Calculated properties

| Crystal | Space group | Case | Functional | Remark | Result | experiment |
|---|---|---|---|---|---|---|
| TlSe-type InGaSe2 | I4/mcm | started as I4cm | WC | - | E_f -0.5 eV/atom | - |
| Pd2AuCuSn4 | P-3m1, no. 164 | - | PET-OMat-S (machine-learned potential) | - | shear modulus (VRH average) 18.99 GPa; polycrystalline Young's modulus (Hill) 53.10 GPa; elastic tensor component C11 98.40 GPa; elastic tensor component C12 81.78 GPa; elastic tensor component C13 73.29 GPa; elastic tensor component C33 130.6 GPa | - |
| La6AsP4Bi | C2/m, no. 12 | - | MACE-MPA-0 (machine-learned potential) | - | atomic volume 29 Å³/atom | - |
| Mg2Au3Ag4 | C2/m, no. 12 | P = 20 GPa | revTPSS | - | density of states N(E) averaged over approximately EF ± 0.2 eV 0.224 states/eV per atom | - |
| triclinic BiNbO4 | - | - | HSE06 hybrid DFT | - | computed smallest direct gap 3.822 eV | band gap = 3.36 eV (powder, diffuse reflectance) |
| La5V2O12 | C2/m | spins alternating (110) planes | r2SCAN meta-GGA | - | atomic volume 15 Å³/atom | - |
| CsGeO6Cl | P312, no. 149 | - | HSE06 hybrid DFT | - | computed Eg 4.2 eV | - |
| Fe2Cr3Se8 | R3m, no. 160 | - | LAK | doubtful: it includes the strain energy of another functional's geometry | E_f -0.5 eV/atom | - |